{"formula": "N2NbTi", "sg": "#123", "xc": "DFT-LDA", "density of electronic states g(E) within roughly 0.2 eV on either side of the Fermi level [states/eV per atom]": 0.473, "⟨v_F⟩ [10⁵ m/s]": 7.766}
{"formula": "Ni2Te", "sg": "#63", "xc": "r²SCAN+rVV10", "density of electronic states g(E) within roughly 0.2 eV on either side of the Fermi level [states/eV per atom]": 1.060}
{"formula": "Mo4Nb3W", "sg": "#123", "xc": "rSCAN", "density of electronic states g(E) within roughly 0.2 eV on either side of the Fermi level [states/eV per atom]": 0.508}
{"formula": "C2Cr2MoTa", "sg": "#6", "xc": "HSE06 hybrid DFT", "density of electronic states g(E) within roughly 0.2 eV on either side of the Fermi level [states/eV per atom]": 0.507, "Hill shear modulus [GPa]": 148.7, "Hill-averaged Young's modulus [GPa]": 382.8, "Poisson's ratio from the Hill-averaged bulk and shear moduli": 0.287, "longitudinal wave velocity of the polycrystalline aggregate [km/s]": 7.063, "aggregate shear-wave velocity V_S [km/s]": 3.861}
{"formula": "V4InAlC2", "sg": "P-6m2", "case": "at 3 GPa", "xc": "WC", "density of electronic states g(E) within roughly 0.2 eV on either side of the Fermi level [states/eV per atom]": 0.606}
{"formula": "BiGaSe", "sg": "#166", "xc": "r²SCAN+rVV10", "density of electronic states g(E) within roughly 0.2 eV on either side of the Fermi level [states/eV per atom]": 0.384}
{"formula": "Ag2Au6GeSb", "sg": "#5", "xc": "HSE06 hybrid DFT", "density of electronic states g(E) within roughly 0.2 eV on either side of the Fermi level [states/eV per atom]": 0.216}
{"formula": "As2In4NP", "sg": "#156", "case": "at 2 GPa", "xc": "r²SCAN+D3(BJ)", "density of electronic states g(E) within roughly 0.2 eV on either side of the Fermi level [states/eV per atom]": 0.078}
{"formula": "GeMnZn", "sg": "#129", "case": "on the lattice of MgMnGe", "xc": "WC", "density of electronic states g(E) within roughly 0.2 eV on either side of the Fermi level [states/eV per atom]": 0.499, "spin polarization near E_F [%]": -38.70, "maximum local spin moment [Bohr magnetons]": 2.414}
{"formula": "C11b AlCr2", "sg": "#139", "xc": "r²SCAN+rVV10", "density of electronic states g(E) within roughly 0.2 eV on either side of the Fermi level [states/eV per atom]": 0.771, "⟨v_F⟩ [10⁵ m/s]": 3.055}
{"formula": "Ti3MoIn2", "sg": "Cmmm", "xc": "r2SCAN meta-GGA", "density of electronic states g(E) within roughly 0.2 eV on either side of the Fermi level [states/eV per atom]": 0.380, "Hill shear modulus [GPa]": 60.33, "Hill-averaged Young's modulus [GPa]": 156.3, "Poisson's ratio from the Hill-averaged bulk and shear moduli": 0.295, "longitudinal wave velocity of the polycrystalline aggregate [km/s]": 5.338, "aggregate shear-wave velocity V_S [km/s]": 2.876}
{"formula": "Pt3ReSc2Si4", "sg": "#115", "case": "on the lattice of Y2RePt3Si4", "xc": "HSE12", "density of electronic states g(E) within roughly 0.2 eV on either side of the Fermi level [states/eV per atom]": 0.276}
{"formula": "tin ditelluride (SnTe2)", "sg": "#186", "case": "-2% biaxial strain in the (0001) plane", "xc": "SCAN", "density of electronic states g(E) within roughly 0.2 eV on either side of the Fermi level [states/eV per atom]": 0.403}
{"formula": "CaMgZnSi2", "sg": "I-4m2", "xc": "mBEEF", "density of electronic states g(E) within roughly 0.2 eV on either side of the Fermi level [states/eV per atom]": 0.196}
{"formula": "cubic perovskite strontium ferrate(IV)", "sg": "#221", "case": "+2% biaxial strain in the (111) plane", "experiment": "SrFeO3 (Pm-3m): ordered moment 2.96 μB (for Fe, at 2 K, by neutron diffraction, on a single crystal)", "xc": "r2SCAN meta-GGA", "density of electronic states g(E) within roughly 0.2 eV on either side of the Fermi level [states/eV per atom]": 0.149, "spin polarization near E_F [%]": 33.19, "maximum local spin moment [Bohr magnetons]": 3.418, "average in-plane stress (tensile positive) [GPa]": 6.617}
{"formula": "CoTi2", "sg": "#139", "case": "+1.2% uniaxial strain along [110]", "xc": "DFT-LDA", "density of electronic states g(E) within roughly 0.2 eV on either side of the Fermi level [states/eV per atom]": 0.966, "⟨v_F⟩ [10⁵ m/s]": 2.583, "maximum local spin moment [Bohr magnetons]": 0.000}